We ran PBE on rock-salt SnSe (space group Fm-3m) and found that its polycrystalline longitudinal sound velocity is 3.838 km/s, its shear sound speed (polycrystalline) is 2.211 km/s and its Debye temperature Θ_D from the average sound velocity is 241.2 K. Experiment gives SnSe (Pnma) a transverse speed of sound of 1250 m/s (ultrasonic pulse echo). Experiment gives SnSe (orthorhombic Pnma) a Debye temperature of 206 K (single crystal, calorimetric, heat capacity). Experiment gives SnSe (α, Pnma) a longitudinal speed of sound of 2717 m/s, or 2.717 km/s.

We ran PET-OMat-S (machine-learned potential) on rocksalt mercury selenide and found that its polycrystalline longitudinal sound velocity is 2.925 km/s, its shear sound speed (polycrystalline) is 1.479 km/s and its Debye temperature Θ_D from the average sound velocity is 169.9 K. Measurements on HgSe (zincblende, F-43m) find a Debye temperature of 151 K (from elastic constants, low-temperature limit).